Calculated properties

With r²SCAN+D4, we obtain for SiS in Cmc21 a volume of 22.3 Å³ per atom. Calculations on DyAgO2 in R-3m with DFT (r2SCAN) yield a volume of 16.5 Å³ per atom. Calculations on Mn2O3 in Ia-3 with DFT (r2SCAN) yield a volume of 10.4 Å³ per atom. Experiment gives it a volume of 10.44 Å³/atom (diffraction). Calculations on MgCu5Ga7 in Imm2 with DFT (r2SCAN) yield a volume of 14.5 Å³ per atom. With hybrid DFT (HSE06), we obtain for Ca7Ni12MnO32 in Cm a volume of 10.8 Å³ per atom. With r²SCAN+rVV10, we obtain for iridium dioxide in P4_2/mnm a volume of 10.5 Å³ per atom. In experiments on it, the volume is 10.68 Å³/atom (diffraction). With DFT (r2SCAN), we obtain for Cu8In4Al4Te15S in P1 a volume of 28.2 Å³ per atom. Calculations on K2NiF4-type barium orthostannate with r²SCAN+rVV10 yield a volume of 16.2 Å³ per atom. Measurements on it find a volume of 16.17 Å³/atom (diffraction).